Calculated properties

Within PET-OMat-S (machine-learned potential), monoclinic CoNb2Sb in #11 is found to have a V/N of 17.7 Å^3/atom.
trigonal LuLaO3 in #156 (biaxially strained by -1.6% in the (11-20) plane) was studied in PET-OMat-S (machine-learned potential), where its V/N equals 14.5 Å^3/atom.
trigonal Al3Co2 in #164 (biaxially strained by +2% in the (11-20) plane) was studied in GGA-PBEsol, where its V/N equals 13.6 Å^3/atom.
orthorhombic WYO4 in #65 (biaxially strained by +3% in the (010) plane) was studied in LDA, where its V/N equals 13.2 Å^3/atom.
When Cr2Nb (Fd-3m) is measured, the volume is 14.13 Å³/atom (diffraction). C15 Cr2Nb was studied in GGA-PBEsol, where its V/N equals 13.5 Å^3/atom.
orthorhombic Zn4MgO5 in #71 was studied in rigid-ion Morse (force field), where its V/N equals 9.1 Å^3/atom.
tetragonal CuAg in #123 was studied in EAM (force field), where its V/N equals 14.9 Å^3/atom.
hexagonal Ni7Pd in #187 was studied in MACE-MPA-0 (machine-learned potential), where its V/N equals 11.5 Å^3/atom.